First-principles data

When CrFeNi$_{8}$ [P4/m] (superlattice with 1/1 periodicity) is calculated with r2SCAN, the ΔH$_{f}$ is 0.01 eV/atom. We ran M11 on delafossite CuGaO2 [R-3m] and found that its theoretical bandgap is 8.92 eV. Experiment gives it a band gap of 2.55 eV (powder, optical absorption). We ran PET-MAD-S 1.6 (machine-learned potential) on La2CuAuIn2Ga4 [Pmm2] (2 + 2 superlattice) and found that its ΔH$_{f}$ is -0.62 eV/atom. When Ba2Sr2SeSTe2 [Pmm2] (1 + 1 superlattice) is calculated with HSE06, the volume is 36.3 Å³/atom. When FeCoZnSi [P4/mmm] (superlattice with 1/1 periodicity) is calculated with PET-OMat-S (machine-learned potential), the elastic constant C$_{44}$ is 123.9 GPa, the isotropic Poisson ratio (VRH) is 0.274, the polycrystalline longitudinal elastic wave velocity v$_{l}$ is 6.213 km s⁻¹, the polycrystalline transverse sound velocity is 3.469 km s⁻¹ and the Debye temperature from elastic wave velocities is 512.8 K. We ran SCAN on Mg2SnGeO6 [C2/m] (1 + 1 superlattice) (remark: doubtful: it includes the strain energy of another functional's geometry) and found that its ΔH$_{f}$ is -2.25 eV/atom. When HfZrO$_{4}$ [P2$_{1}$] (superlattice with 2/2 periodicity) is calculated with HSE06+BSE, the binding energy E$_{bind}$ of the lowest momentum-direct exciton is 0.574 eV and the n(589 nm) with excitonic effects is 2.293. We ran r2SCAN on delafossite AgScO$_{2}$ [R$\bar{3}$m] and found that its ΔH$_{f}$ is -2.51 eV/atom. We ran PBEsol on LN-type ZnSnO$_{3}$ and found that its ΔH$_{f}$ is -1.62 eV/atom. We ran LDA on a sheet of Mn2Ga2Se5 (remark: not the ground state; doubtful: it includes the strain energy of another functional's geometry) and found that its ΔH$_{f}$ is -0.27 eV/atom. When an atomically thin sheet of NiO$_{2}$ is calculated with HSE06+BSE, the binding energy E$_{bind}$ of the lowest momentum-direct exciton is 1.230 eV and the optical gap (lowest bright exciton) is 2.503 eV. When Ta2WAl [P4/mmm] is calculated with PBEsol, the theoretical bandgap is 0.00 eV. When Pt$_{6}$AgAu [P4/mmm] (superlattice with 1/1 periodicity) is calculated with MACE-MPA-0 (machine-learned potential), the Voigt–Reuss–Hill shear modulus is 53.47 GPa, the Hill Young's modulus E$_{H}$ is 147.1 GPa, the isotropic Poisson ratio (VRH) is 0.376, the polycrystalline longitudinal elastic wave velocity v$_{l}$ is 3.744 km s⁻¹, the polycrystalline transverse sound velocity is 1.671 km s⁻¹ and the Debye temperature from elastic wave velocities is 222.8 K. We ran r2SCAN on HfZrCu$_{2}$Ga$_{2}$ [P$\bar{3}$m1] (superlattice with 1/1 periodicity) and found that its ΔH$_{f}$ is -0.46 eV/atom. When Ti2PdIrSiGe [Pm] (1 + 1 superlattice) is calculated with v2-sregTM, the electronic density of states near the Fermi level (within about 0.4 eV) is 0.642 states/eV per atom. We ran r2SCAN on Ti2FeCoNi2GaAl [Pmm2] (1 + 1 superlattice) and found that its magnetization M is 0.37 Bohr magnetons per atom. We ran PBEsol on ScSF [P4/nmm] and found that its electron effective mass is 0.46 m_e. We ran WC on BaMgPH [P3m1] and found that its hole effective mass (harmonic mean over directions) is 0.557 m_e. We ran rVV10 on a sheet of CrSCl (two layers, parallel, Cl over Cl) (remark: doubtful) and found that its conduction band minimum below the vacuum level is 5.44 eV. We ran PBEsol on KNaNbCl$_{2}$Br$_{4}$ [Cm] (superlattice with 1/1 periodicity) and found that its electronic density of states near the Fermi level (within about 0.4 eV) is 0.768 states/eV per atom. When Sc2NiPd [P4/mmm] (3 + 3 superlattice) is calculated with OFR2, the electronic density of states near the Fermi level (within about 0.4 eV) is 0.695 states/eV per atom. When HfNbCS [P-6m2] is calculated with PBEsol, the ΔH$_{f}$ is -1.21 eV/atom. When MgCdAt$_{4}$ [I$\bar{4}$] (superlattice with 1/1 periodicity) is calculated with DSH, the theoretical bandgap is 3.83 eV. We ran PBEsol+DMFT on Cr2C [I4/mcm] and found that its theoretical bandgap is 0.00 eV.